Te$_4$I$_2$Br$_2$ [#8] was studied in r²SCAN+rVV10, where its enthalpy of formation equals -0.14 eV atom⁻¹.

Within r²SCAN+rVV10, the cadmium vanadium bromide CdVBr$_6$ [#5] is found to have an enthalpy of formation of -0.94 eV atom⁻¹.

Within DFT-PBE, the yttrium tantalum carbide YTaC$_2$ [#166] is found to have an enthalpy of formation of -0.51 eV atom⁻¹.

Within DFT-r2SCAN, the scandium manganese silicide ScMnSi [#62] is found to have an enthalpy of formation of -0.68 eV atom⁻¹.

the Fe-Ir-Al compound Fe$_2$Ir$_3$Al [#164] was studied in DFT-r2SCAN, where its enthalpy of formation equals -0.47 eV atom⁻¹.

Within r²SCAN+rVV10, the sodium nickel aluminum oxide NaNi$_2$AlO$_6$ [#162] is found to have an enthalpy of formation of -1.73 eV atom⁻¹.

the yttrium chromium silicide YCr$_2$Si$_2$ [#139] was studied in DFT-PBE, where its enthalpy of formation equals -0.49 eV atom⁻¹.

LiFeP [Pnma] was studied in DFT-r2SCAN, where its enthalpy of formation equals -0.55 eV atom⁻¹.

the aluminum molybdenum sulfide Al$_{17}$Mo$_4$S$_{32}$ [#160] was studied in DFT-r2SCAN, where its enthalpy of formation equals -1.18 eV atom⁻¹.

the zirconium osmium silicide ZrOs$_2$Si$_2$ [#139] was studied in DFT-r2SCAN, where its enthalpy of formation equals -0.66 eV atom⁻¹.

Hf$_2$O$_3$Se [#4] was studied in r²SCAN+rVV10, where its enthalpy of formation equals -3.12 eV atom⁻¹.

MgSbSe$_2$Br [#12] was studied in rev-vdW-DF2, where its enthalpy of formation equals -0.85 eV atom⁻¹.

the niobium sulfide NbS [#187] was studied in DFT-PBE, where its enthalpy of formation equals -0.94 eV atom⁻¹.

Hg3O2Cl2 [I213] was studied in r²SCAN+rVV10, where its enthalpy of formation equals -0.53 eV atom⁻¹.

Within DFT-r2SCAN, the lithium zirconium tungsten oxide Li$_6$ZrWO$_8$ [#3] is found to have an enthalpy of formation of -2.58 eV atom⁻¹.

LiBF$_4$ [#148] was studied in r²SCAN+rVV10, where its enthalpy of formation equals -3.14 eV atom⁻¹. When LiBF4 (P3121) is measured, the formation enthalpy is -3.176 eV/atom (298 K, reaction calorimetry).

Within r²SCAN+rVV10, NIO3 [Pnma] is found to have an enthalpy of formation of -0.17 eV atom⁻¹.

Within DFT-r2SCAN, Zr2TiO3 [P-6] is found to have an enthalpy of formation of -2.83 eV atom⁻¹.

ilmenite-type NaNbO3 [R-3] was studied in DFT-r2SCAN, where its enthalpy of formation equals -2.74 eV atom⁻¹. In experiments on NaNbO3 (Pbcm), the formation enthalpy is -1315.9 kJ/mol (298 K).

Within DFT-HSE06, CaAlTaO5 [C2/c] is found to have an enthalpy of formation of -3.16 eV atom⁻¹.

Within r²SCAN+rVV10, LuBiTeS$_2$ [#160] is found to have an enthalpy of formation of -1.27 eV atom⁻¹.

YFe2Co3 [Cmmm] was studied in DFT-r2SCAN, where its enthalpy of formation equals -0.10 eV atom⁻¹.

the cesium copper bromide CsCuBr$_3$ [#140] was studied in r²SCAN+rVV10, where its enthalpy of formation equals -1.12 eV atom⁻¹.

Within r²SCANh, Ag$_3$PS$_4$ [#31] is found to have an enthalpy of formation of -0.30 eV atom⁻¹.

Within r²SCAN+U, the cesium manganese oxide Cs$_3$MnO$_4$ [#121] is found to have an enthalpy of formation of -1.73 eV atom⁻¹.

Within r²SCAN+rVV10, the aluminum tin oxide Al$_2$SnO$_4$ [#40] is found to have an enthalpy of formation of -2.72 eV atom⁻¹.

KMnCrS4 [P21/m] was studied in DFT-PBE, where its enthalpy of formation equals -0.86 eV atom⁻¹.

CsTiBr3 [P63/mmc] was studied in r²SCAN+U+rVV10, where its enthalpy of formation equals -1.75 eV atom⁻¹.

BaCO$_3$ [#160] was studied in r²SCAN0, where its enthalpy of formation equals -2.47 eV atom⁻¹. In the lab, BaCO3 (witherite, Pnma) shows a formation enthalpy of -1218.8 kJ/mol (298.15 K).

Cs2AgHgF6 [I4/mmm] was studied in r²SCAN+rVV10, where its enthalpy of formation equals -2.18 eV atom⁻¹.

Within r²SCAN+rVV10, PtSeCl [#12] is found to have an enthalpy of formation of -0.47 eV atom⁻¹.

U$_2$BN [#11] was studied in DFT-r2SCAN, where its enthalpy of formation equals -0.77 eV atom⁻¹.